DFT results

triclinic GaAlCdSe3Te [P1], +1.5% (100) biaxial strain by r2SCAN => lattice constant a 5.824 Å, lattice constant b 6.070 Å, lattice constant c 6.952 Å, density 4.796 g/cm³, mean distance to the nearest neighbour 2.484 Å, shortest distance from Ga to its first shell of neighbours 2.437 Å
hexagonal ordered InGa0.5Al0.5O3 [P-6m2], +2.4% (0001) biaxial strain by r2SCAN => lattice constant a 3.372 Å, lattice constant c 11.71 Å, density 6.084 g/cm³, mean distance to the nearest neighbour 1.968 Å, shortest distance from In to its first shell of neighbours 2.202 Å, longest distance from In to its first shell of neighbours 2.203 Å
CsGaSe2 [C2/c] by r2SCAN => lattice constant a 7.758 Å, lattice constant b 12.69 Å, lattice constant c 6.196 Å, density 4.279 g/cm³, mean distance to the nearest neighbour 2.768 Å, β of the conventional cell 113.5 ° [observed: a = 11.048 Å (293 K, powder X-ray diffraction, on the paper's own axes)]
trigonal Ta2CN [P3m1] by r2SCAN => lattice constant a 3.251 Å, lattice constant c 5.886 Å, density 11.95 g/cm³, mean distance to the nearest neighbour 2.036 Å
Na2GeBr4 [Cmmm] by HSE06 => lattice constant a 8.556 Å, lattice constant b 12.00 Å, lattice constant c 4.138 Å, density 3.424 g/cm³, mean distance to the nearest neighbour 2.873 Å, mean distance from Br to its 4 nearest neighbours 2.933 Å
Si5C3Ge2 [I-4m2], +0.8% biaxial strain in the (001) plane by PBEsol => lattice constant a 3.358 Å, lattice constant c 24.67 Å, density 3.841 g/cm³, mean distance to the nearest neighbour 2.051 Å, shortest distance from C to its first shell of neighbours 1.947 Å, longest distance from C to its first shell of neighbours 1.960 Å
GaAlAsSb [Pmm2], at 4.5 GPa by r2SCAN => lattice constant a 4.103 Å, lattice constant b 4.100 Å, lattice constant c 5.796 Å, density 4.997 g/cm³, mean distance to the nearest neighbour 2.477 Å, shortest distance from As to its first shell of neighbours 2.442 Å
gray antimony (Sb) by PBEsol => lattice constant a 4.319 Å, lattice constant c 11.14 Å, density 6.740 g/cm³, mean distance to the nearest neighbour 2.921 Å, mean distance from Sb to its 6 nearest neighbours 3.121 Å [observed: a = 4.299, c = 11.251 Å (A7, 293 K), density = 6.68 g/cm³ (α)]
Mg2NF [I41/amd], at 10 GPa by r2SCAN => lattice constant a 4.099 Å, lattice constant c 9.549 Å, density 3.380 g/cm³, mean distance to the nearest neighbour 2.073 Å, shortest distance from N to its first shell of neighbours 2.073 Å, longest distance from N to its first shell of neighbours 2.074 Å [observed: Mg2NF (I41/amd) at ambient pressure: a = 4.186, c = 10.042 Å (diffraction); Mg2NF (tetragonal, I41/amd) at ambient pressure: density = 3.07 g/cm³ (X-ray density, powder X-ray diffraction)]
tetragonal ordered Cd0.5Zn0.5SnSb2 [I-4], at p = 4.5 GPa by r2SCAN => lattice constant a 6.255 Å, lattice constant c 12.51 Å, density 6.120 g/cm³, mean distance to the nearest neighbour 2.644 Å
trigonal AlGa2As3 [P3m1] by r2SCAN => lattice constant a 4.010 Å, lattice constant c 9.819 Å, density 4.750 g/cm³, mean distance to the nearest neighbour 2.453 Å, shortest distance from As to its first shell of neighbours 2.451 Å, longest distance from As to its first shell of neighbours 2.460 Å
SiGe [Fmmm] by r2SCAN => lattice constant a 3.916 Å, lattice constant b 9.496 Å, lattice constant c 9.708 Å, density 3.706 g/cm³, mean distance to the nearest neighbour 2.390 Å, shortest distance from Ge to its first shell of neighbours 2.426 Å